Simulation summary

r²SCAN gives BaSr2Cd2O5 (space group No. 12) a formation energy of -2.20 eV per atom.

HSE06+BSE predicts that tetragonal SrHfO3 (space group I4/mcm) (+4.5% biaxial strain in the (100) plane) has a refractive index at 589 nm with excitons of 2.141.

MACE-MPA-0 (machine-learned potential) gives L12 ZnPt3 (space group No. 221) (on the lattice of MnPt3) a lowest optical phonon at the zone centre (negative if imaginary) of 90.92 cm⁻¹.

r²SCAN gives NaNiTiS4 (space group Cm) (at 2.5 GPa) a lowest optical phonon at the zone centre (negative if imaginary) of 51.37 cm⁻¹.

ωB97X predicts that GaAl2PAs2 (space group No. 156) (-1.2% biaxial strain in the (0001) plane) has a calculated smallest direct gap of 6.940 eV, an energy relative to the unstrained cell of 4.673 meV/atom and a mean in-plane stress, positive in tension of -2.525 GPa.

GGA-PBEsol predicts that Nb2Ga (space group No. 139) has a lowest optical phonon at the zone centre (negative if imaginary) of 183.2 cm⁻¹.

MACE-MPA-0 (machine-learned potential) predicts that Fe2Co (space group No. 139) (at 12 GPa) has a volume of 11.1 Å³ per atom.

PET-MAD-S 1.6 (machine-learned potential) predicts that Cd4HgS4Se (space group No. 160) has a shear modulus (Hill average) of 14.23 GPa, a Young's modulus (Hill average) of 39.42 GPa, an elastic constant C11 of 81.65 GPa, an elastic constant C12 of 47.15 GPa, an elastic constant C13 of 42.92 GPa and an elastic constant C33 of 86.13 GPa.

HSE predicts that Sr4CdHgAs4 (space group No. 8) (-1% biaxial strain in the (001) plane) (remark: without LO-TO splitting) has a highest zone-center phonon frequency of 186 cm⁻¹.

PET-OMAD-S (machine-learned potential) gives Sr2SeTe (space group No. 123) a mean lattice thermal conductivity at 300 K of 5.173 W/(m K), a lattice thermal conductivity across the c axis at 300 K of 5.508 W/(m K), a lattice thermal conductivity along the c axis at 300 K of 4.501 W/(m K) and a mean lattice thermal conductivity at 300 K with a single isotope of each element of 5.266 W/(m K).

GGA-PBEsol gives Ra2LaPO6 (space group Fm-3m) a bulk modulus of 148 GPa.

r²SCAN predicts that ZrSi2 (space group No. 63) has a lattice constant a of 3.688 Å, a lattice constant b of 14.86 Å, a lattice constant c of 3.666 Å, a density of 4.870 g/cm³ and a mean distance to the nearest neighbour of 2.571 Å. Experimentally, it has a = 3.706, b = 14.735, c = 3.672 Å (diffraction, on the paper's own axes) and a density of 4880 kg/m³ (orthorhombic).

r²SCAN predicts that CdZrF6 (space group No. 225) (at 16 GPa) has a lowest optical phonon at the zone centre (negative if imaginary) of -151.5 cm⁻¹, a mean electronic relative permittivity of 2.096, a long-wavelength refractive index (mean over directions) of 1.448 and a birefringence (extraordinary less ordinary index) of 0.000.

GGA-PBEsol gives ScAlN2 (space group No. 129) a volume of 9.9 Å³ per atom.

AM05 gives BaTl2S2Se2 (space group Cccm) a mean electron effective mass of 0.40 electron masses.

optB88-vdW predicts that beta-AuSe (space group No. 12) (+1.5% uniaxial strain along [001]) (remark: without LO-TO splitting) has a highest zone-center phonon frequency of 208 cm⁻¹.